DFT results

- MoAu2Cu [P4mm, #99]: LDA cell volume per atom 14.8 Å³ per atom
- 2H delafossite AuAlO2: HSE12s cell volume per atom 11.0 Å³ per atom
- CaSr4Se3S2 [Cm, #8]: r²SCAN+SOC (remark: doubtful: it includes the strain energy of another functional's geometry) formation energy from the elements -2.40 eV atom⁻¹
- Ag4SiGeO6 [Cm, #8]: GGA-PBEsol lowest q = 0 optical phonon frequency ν_opt (minus sign if imaginary) -32.42 cm^-1
- GaB2P3 [P3m1]: LDA cell volume per atom 13.9 Å³ per atom
- wolframite-type ScNbO4 [P2/c], +3% biaxial strain in the (001) plane, other dimensions held: r²SCAN0 calculated Eg^dir 6.070 eV; vs experiment: ScNbO4 (P2/c): optical gap = 4.8 eV (from a fit with excitons, not a Tauc plot, at room temperature, by diffuse reflectance, on a powder)
- ZrPtGe [P6_3mc, #186]: PET-OMAD-S (machine-learned potential) elastic constant C44 73.32 GPa, ν (Hill average) 0.325, vL (polycrystal) 4.459 km s⁻¹, polycrystalline transverse sound velocity 2.268 km s⁻¹, Debye temperature from elastic wave velocities 291.4 K
- ScY3Ag2 [P4/mmm]: GGA-PBEsol intrinsic resistivity at 300 K 48.8 uOhm cm
- TaNb3As2P2 [Cm], -2.4% biaxial strain in the (001) plane: HSE calculated bandgap energy 0.00 eV
- ZrVW2 [P4/mmm]: HSE12 (remark: without LO-TO splitting) highest optical phonon frequency at Γ 304 cm^-1
- CdCu2SnTe3Se [Cm]: HSE cell volume per atom 29.0 Å³ per atom
- Ta3Mo [Immm, #71]: HSE03 DOS near EF (about ±0.2 eV) 0.789 states/eV per atom, average Fermi velocity 5.062 10⁵ m/s
- KLiS [P-6m2, #187]: optPBE-vdW (remark: without LO-TO splitting) highest optical phonon frequency at Γ 396 cm^-1
- h-MgO [P6_3/mmc, #194], under 2 GPa: PBEsol+D3 calculated bandgap energy 3.43 eV; vs experiment: MgO (NaCl type, Fm-3m) at ambient pressure: band gap = 8.0 eV
- LaTeCl [Pmmn, #59]: HSE06+D3(BJ) highest zone-center phonon frequency of the computed cell 215.3 cm^-1
- CuAlBr4 [I-4, #82]: GGA-PBEsol cell volume per atom 28.7 Å³ per atom; vs experiment: CuAlBr4 (P-42c): volume = 29.04 Å³/atom (293 K, diffraction)